First-principles data

MgCa2AsN (space group P4/mmm)
functional: GGA-PBEsol
volume: 19 A^3/atom

Ru2Co3Si10 (space group R-3m), at 10 GPa
functional: GGA-PBEsol
volume: 13 A^3/atom

HgZn2CdSe3Te (space group Cm), Cm order with 50% unlike pairs
functional: r²SCAN
volume: 27 A^3/atom

Pd3Cu2AuPt2 (space group C2/m)
functional: SevenNet-l3i5 (machine-learned potential)
volume: 15 A^3/atom

Y3Cd2 (space group P4/mmm), at 6 GPa
functional: PET-OMAD-S (machine-learned potential)
volume: 24 A^3/atom

Ba5Mg (space group C2/m)
functional: r²SCAN+SOC
volume: 58 A^3/atom

Al5RuCoTa (space group Pmm2)
functional: r²SCAN
volume: 14 A^3/atom

Cu2Au3Ba (space group P6/mmm)
functional: r²SCAN
volume: 20 A^3/atom

CuNi3Fe2 (space group P4/mmm), +1.5% biaxial strain in the (110) plane
functional: SevenNet-0 (machine-learned potential)
volume: 11 A^3/atom

rock-salt LaP
functional: r²SCAN
volume: 28 A^3/atom
expt.: volume = 27.18 Å³/atom (diffraction)

RuSi3O8 (space group Immm)
functional: r²SCAN
volume: 9 A^3/atom

CoNiInSb (space group Pmma), -1.5% biaxial strain in the (100) plane
functional: GGA-PBEsol
volume: 17 A^3/atom

PtTaSi (space group F-43m)
functional: vdW-DF-cx
volume: 18 A^3/atom

InPd4BiSb2 (space group Cm), Cm order
functional: GGA-PBEsol
volume: 20 A^3/atom

PdCaCl4 (space group I4/mcm)
functional: MACE-MPA-0 (machine-learned potential)
volume: 25 A^3/atom

TiVGe (space group P-62m)
functional: PET-OMat-S (machine-learned potential)
volume: 15 A^3/atom